Computed values

AlV₃Zr₂ (R3̄m) | PBEsol+DMFT | largest paramagnetic-state d-shell local moment at long times 0.510 μ_B | maximum equal-time d-shell moment 1.984 μ_B | ratio of the quasiparticle effective mass to the band mass 1.311
AuIn3Sb2Te2 (P-4m2) | optB88-vdW | elastic tensor component C44 18.64 GPa | isotropic Poisson ratio (VRH) 0.339 | speed of sound (longitudinal, polycrystalline) 3.114 km s⁻¹ | speed of sound (shear waves, polycrystal) 1.537 km s⁻¹ | Debye temperature from elastic wave velocities 155.3 K
Ag₃Ru₃W₂ (Amm2), in the unit cell of W₂Ru₃Ir₃ | GGA-PBEsol | electrical resistivity at 300 K 37.7 μΩ-cm
WMo2VC4 (Pmm2) | SevenNet-l3i5 (machine-learned potential) | formation energy -0.25 eV/atom
InAg₃ (P6̄m2) | N12-SX | computed bandgap 0.00 eV
FeRbF₆ (R3̄m) | vdW-DF2 | formation energy -2.44 eV/atom
Zn₃STe₂ (Imm2) | DFT-LDA (remark: doubtful: it includes the strain energy of another functional's geometry) | formation energy -0.52 eV/atom
GaAlIn₂Se₆ (P1), at 6 GPa | r2SCAN meta-GGA (remark: without LO-TO splitting) | highest Γ-point phonon frequency 430 cm-1
Pd₃Ga₃Nb₂ (C222) | r2SCAN meta-GGA | avg. distance from Ga to its 12 NNs 2.809 angstrom
GaInSTe₂ (Cc) | GGA-PBEsol (remark: doubtful) | average electronic part of the relative permittivity 8.896 | long-wavelength refractive index n∞ averaged over polarisation directions 2.983
Ni₃Ge (P6₃/mmc) | DFT-LDA | computed bandgap 0.00 eV
Ag₄Rh (I4/m) | GGA-PBEsol | density of electronic states g(E) within roughly 0.4 eV on either side of the Fermi level 0.633 states/eV per atom | Voigt–Reuss–Hill shear modulus 45.59 GPa | E_VRH 123.6 GPa | elastic tensor component C11 194.4 GPa | elastic tensor component C12 110.9 GPa | elastic tensor component C13 124.7 GPa
Nb2Mo (Cmcm) | MACE-MPA-0 (machine-learned potential) | atomic volume 17.2 Å³/atom
GaInS₂ (P2₁/m), ε_biax = +2.4% in the (010) plane | r2SCAN meta-GGA (remark: without LO-TO splitting) | highest Γ-point phonon frequency 421 cm-1
Ga₂InP₂As (I4̄m2), at 3 GPa | r2SCAN meta-GGA | volume strain εV -3.595 %
Cu₂TiMg (P4/mmm) | r2SCAN meta-GGA | density of electronic states g(E) within roughly 0.2 eV on either side of the Fermi level 0.535 states/eV per atom | avg. Fermi velocity vF 4.359 10⁵ m/s | DOS spin polarization near EF 22.50 % | maximum atom-resolved spin moment 0.383 μ_B | Drude ħω_p (rms average over x, y and z) 4.716 eV | ab-plane unscreened plasma frequency 4.666 eV
Mo₄W (C2/m) | DFT-LDA | computed bandgap 0.00 eV
BeLiP (P6̄m2) | RPA@r²SCAN | formation energy 0.20 eV/atom
VCr3 (Fm-3m) | r2SCAN meta-GGA | formation energy 0.14 eV/atom
Al₃Cu₄Mo (P4/mmm), in the unit cell of MoRu₄Al₃ | SevenNet-0 (machine-learned potential) | lowest Γ-point phonon frequency excluding acoustic modes (imaginary reported as negative) -82.72 cm-1
gamma-P₃N₅, -1% [100] uniaxial strain | PBEsol on HSE06 bands + SOC | μh along the stress axis at 300 K 15.50 cm²/(V s)
FeNb₃ (Fm3̄m), in the unit cell of Nb₃Ru | GGA-PBEsol | magnetization M 0.00 μ_B/atom
Ti2GaAl3 (R-3m) | PET-MAD-S 1.6 (machine-learned potential) | lowest Γ-point phonon frequency excluding acoustic modes (imaginary reported as negative) 85.10 cm-1
Ge₃N₄ (P31c), ε_biax = +1.2% in the (112̄0) plane | r2SCAN meta-GGA | total (electronic + ionic) dielectric constant 9.2; vs experimental value: Ge3N4 (phase not stated): static permittivity = 6.5 (film)
AlGaP₂ (R3̄m), ε_biax = +2% in the (0001) plane | GGA-PBEsol | lowest Γ-point phonon frequency excluding acoustic modes (imaginary reported as negative) 57.76 cm-1
Na2CdF6 (Fm-3m) | WC | formation energy -1.72 eV/atom
Mo5RuCuAl (Pmm2) | GGA-PBEsol | Debye temperature from elastic wave velocities 485.1 K
K₃RbS₂ (P4̄m2) | GAM (remark: without LO-TO splitting) | highest Γ-point phonon frequency 179 cm-1
La₂SbSe (C2/m) | HSE03 | computed bandgap 0.00 eV
CaSrNCl (R3̄m) | GGA-PBEsol | speed of sound (shear waves, polycrystal) 3.144 km s⁻¹ | Debye temperature from elastic wave velocities 380.4 K
In₃Ni₂ (P3̄m1) | r²SCAN+SOC | atomic volume 17.6 Å³/atom; vs experimental value: volume = 17.65 Å³/atom (diffraction)
zinc blende CdS | GGA-PBEsol | atomic volume 24.8 Å³/atom; vs experimental value: volume = 24.81 Å³/atom (diffraction)